DFT results

Experiment gives BN (hexagonal (h-BN), P63/mmc) a smallest direct gap of 6.4 eV (film, 300 K, photocurrent spectroscopy). At the PBE0@PBE level, hexagonal BN (shear strain of +3.38% between the [11̄00] and [112̄0] directions) shows a calculated Eg^dir of 5.535 eV.

As measured, GaAl2N3 (alloy, P63mc) has a band gap of 4.87 eV (film, optical transmittance and reflectance). According to HSE06, GaAl₂N₃ in P6₃mc has a calculated Eg^dir of 4.529 eV.